Calculated properties

At the r²SCAN level, HfZrVN3 (space group P3m1) (+6.75% shear strain between [11-20] and [0001]) (remark: doubtful) shows a theoretical band-gap energy of 0.0 eV.
According to revPBE, Co3NiGeSi3 (space group R3) (ε_biax = +2% in the (0001) plane) has a density of states within about 0.2 eV of the Fermi energy of 0.396 states/eV per atom.
When CdTe (P63mc) is measured, the band gap is 1.47 eV (film, UV-Vis absorption). At the mBJ level, wurtzite CdTe (space group P63mc) (at 2 GPa) shows a theoretical lowest direct bandgap of 1.973 eV.
According to PBE, AgNiCu2Al4 (space group Pmmm) (ε_biax = +4.5% in the (001) plane) has a density of states within about 0.2 eV of the Fermi energy of 0.256 states/eV per atom and a mean biaxial stress (tension positive) of 1.795 GPa.
According to rev-vdW-DF2, WVSe2Te2 (space group P3m1) has a theoretical band-gap energy of 0.0 eV.
According to PBE, Cu3In2AlO6 (space group C2/m) (ε_biax = +3% in the (001) plane) has an electron band mass of 0.49 m_e.
At the MACE-MPA-0 (machine-learned potential) level, Fe3Pd5 (space group Pmm2) shows a cell volume per atom of 14 Å³ per atom.
Experiment gives unstrained HfSe2 (1T, P-3m1) a smallest direct gap of 2.02 eV (reflectivity). According to rSCAN, 1T-HfSe2 (space group P-3m1) (+0.8% uniaxial strain along [11-20]) has a theoretical lowest direct bandgap of 1.615 eV.
According to r²SCAN, CaBr2 (space group P42/mnm) (on the lattice of CaCl2) has an avg. NN distance rNN of 2.716 Å and an average distance from the Br site to its 3 nearest neighbors of 2.748 Å.
Experimentally, V2O5 (Pmmn) has a formation enthalpy of -373 kcal/mol (298 K). At the PBEsol level, V2O5 (space group P-1) shows a formation energy from the elements of -2.2 eV atom⁻¹.
According to PET-OMAD-S (machine-learned potential), Ni8GeSi3 (space group Pm) (-3.6% uniaxial strain along [001]) has a strain-induced change in total energy of 11.01 meV per atom and a uniaxial normal stress (compression negative) of -9.097 GPa.
At the rVV10 level, a sheet of GeSb2S2Te2 (-1.6% biaxial strain in its plane) shows a strain-induced change in total energy of 3.976 meV per atom and an avg. in-plane σ2D (tension > 0) of -1.964 N/m.